Simulation summary

PBE+D3(BJ) gives CdPTe3 (space group C2/m) (-0.75% uniaxial strain along [100]) an electron effective mass m* of 0.33 m₀.

optB88-vdW predicts that SrPbRu2O6 (space group I-42m) (+1% biaxial strain in the (110) plane) has a total magnetic moment per atom of 0.29 μ_B/atom.

rev-vdW-DF2 predicts that W2Mo2Se3Te5 (space group P3m1) (+2.25% shear strain between [1-100] and [0001]) has a hole eff. mass (directional harmonic avg.) of 1.819 m₀, an E_strained − E_unstrained of 0.719 meV per atom and a shear stress of 0.435 GPa.

DFT-LDA predicts that TiCr2Ge6 (space group C222) has a total magnetic moment per atom of 0.10 μ_B/atom.

r²SCAN predicts that wurtzite MgO (space group P63mc) has a lowest optical phonon frequency at Γ (imaginary shown as negative) of 197.5 1/cm and an average high-frequency dielectric constant of 2.820. In the lab, MgO (NaCl type, Fm-3m) shows an electronic permittivity of 2.95 (infrared reflectivity oscillator fit).

DFT-LDA gives Mo4Te7S (space group Cm) an electron effective mass m* of 0.60 m₀.

PET-MAD-S 1.6 (machine-learned potential) predicts that wurtzite AlN (space group P63mc) (remark: without LO-TO splitting) has a highest optical phonon frequency at Γ of 732 1/cm. In the lab, AlN (F-43m) shows a highest zone-centre phonon of 646 cm⁻¹ (film, infrared spectroscopic ellipsometry).

GGA-PBE predicts that 10H-ZnS (space group P63mc) has a theoretical minimum direct band gap of 2.027 eV. When ZnS (cubic, F-43m) is measured, the band gap is 3.68 eV (298 K).